DFT results

rSCAN gives Cs$_3$AgMoWO$_8$ (P3m1, #156) (remark: doubtful: it includes the strain energy of another functional's geometry) a formation enthalpy of -2.08 eV per atom.
DFT-HSE06 predicts that Pb2AlNbO6 (Fm-3m) (on the lattice of Ba2AlNbO6) has a calculated band gap of 3.74 eV.
PBEsol+D3(BJ) predicts that BaMgO$_2$ (P4/nmm, #129) (at 12 GPa) has a calculated band gap of 2.77 eV.
DFT-PBEsol gives LiSmS$_2$ (R$\bar{3}$m, #166) a V/N of 20.4 Å³/atom.
HSE12s predicts that K2N2Cl (C2/m) has a DOS within ~0.4 eV of E$_F$ of 0.353 states/eV per atom.
DFT-PBEsol gives Cs$_3$YNb$_2$O$_8$ (P$\bar{3}$m1, #164) a second-order elastic constant C$_{44}$ of 12.37 GPa, a maximum phonon frequency at Γ (simulation cell) of 867.4 cm⁻¹, a ν$_H$ of 0.291, a speed of sound (longitudinal, polycrystalline) of 3.891 km/s, a transverse elastic wave velocity in the polycrystal of 2.111 km/s and a Debye temperature Θ$_D$ from the average sound velocity of 258.2 K.
SevenNet-l3i5 (machine-learned potential) gives Ta2NbMoC3 (R3m) a V/N of 12.4 Å³/atom.
DFT-HSE06 predicts that matlockite PbFCl has a V/N of 20.7 Å³/atom. Experimentally, PbFCl (P4/nmm) has a volume of 20.32 Å³/atom (diffraction).
RPA@r2SCAN predicts that AlAsO$_4$ (F$\bar{4}$3m, #216) has a formation enthalpy of -2.22 eV per atom. Experimentally, AlAsO4 (P3121) has a formation enthalpy of -1431.1 kJ/mol (298.15 K).
HISS predicts that TlPbI3 (R-3) has a calculated direct band gap of 3.318 eV, a hole eff. mass (directional harmonic avg.) of 0.500 m₀, a G$_{VRH}$ of 3.03 GPa, a VRH Young's modulus of 8.48 GPa, a second-order elastic constant C$_{11}$ of 17.19 GPa and a second-order elastic constant C$_{12}$ of 12.66 GPa. In the lab, TlPbI3 (Cmcm) shows a band gap of 2.25 eV (single crystal).
HSE06+D3(BJ) gives In$_3$GaSe$_2$S$_2$ (R3m, #160) (+1% biaxial strain in the (0001) plane) (remark: without LO-TO splitting) a highest Γ-point phonon frequency of 295 cm⁻¹.
rMS-RPBEl predicts that In$_3$AlN$_3$P (P3m1, #156) has a V/N of 17.0 Å³/atom.
DFT-r2SCAN gives InZn (Pmmn, #59) (remark: doubtful: it relaxed to a cell whose proportions differ from the given one's by over 8%) a DOS within ~0.2 eV of E$_F$ of 0.319 states/eV per atom, an average band velocity magnitude at E$_F$ of 12.44 10⁵ m/s, a Drude ħω_p (rms average over x, y and z) of 10.14 eV and a product of resistivity and electron mean free path, averaged over directions of 7.801 10⁻¹⁶ Ω m².
DFT-HSE06 predicts that RbAgZnO2 (I4mm) has a V/N of 19.3 Å³/atom.
DFT-PBEsol gives B2 YIn (Pm-3m) a λ$_{ep}$ of 0.222 and an electronic MFP λ$_e$ (T = 300 K) of 9.302 nm.
r2SCAN+rVV10 gives MgMn$_2$Se$_2$Te (Imm2, #44) (remark: not the ground state) an electron band mass of 1.54 m₀.
DFT-PBEsol predicts that LiCd$_2$AlSe$_4$ (I$\bar{4}$, #82) (at 2 GPa) has a calculated direct band gap of 1.764 eV.
EAM (force field) gives ZrTiMoPd (F$\bar{4}$3m, #216) a lowest zone-center optical phonon frequency (negative if imaginary) of 157.5 cm⁻¹.
DFT-HSE06 gives CdGa$_2$Se$_2$ (R$\bar{3}$m, #166) a calculated direct band gap of 1.173 eV and a hole eff. mass (directional harmonic avg.) of 0.414 m₀.
optB88-vdW gives ZnCdHg$_2$S$_4$ (I$\bar{4}$, #82) a formation enthalpy of -0.55 eV per atom.
DFT-PBEsol predicts that NbRhGe (F-43m) (+0.5% uniaxial strain along [110]) has a lowest zone-center optical phonon frequency (negative if imaginary) of 201.4 cm⁻¹.
DFT-r2SCAN predicts that ZnIn$_2$S$_2$Se$_2$ (P1, #1) has a formation enthalpy of -0.79 eV per atom.
WC predicts that LaGa6AlN8 (P-42m) has a calculated direct band gap of 1.753 eV.
rVV10 gives Pt2BrCl5I2 (Cm) a formation enthalpy of -0.62 eV per atom.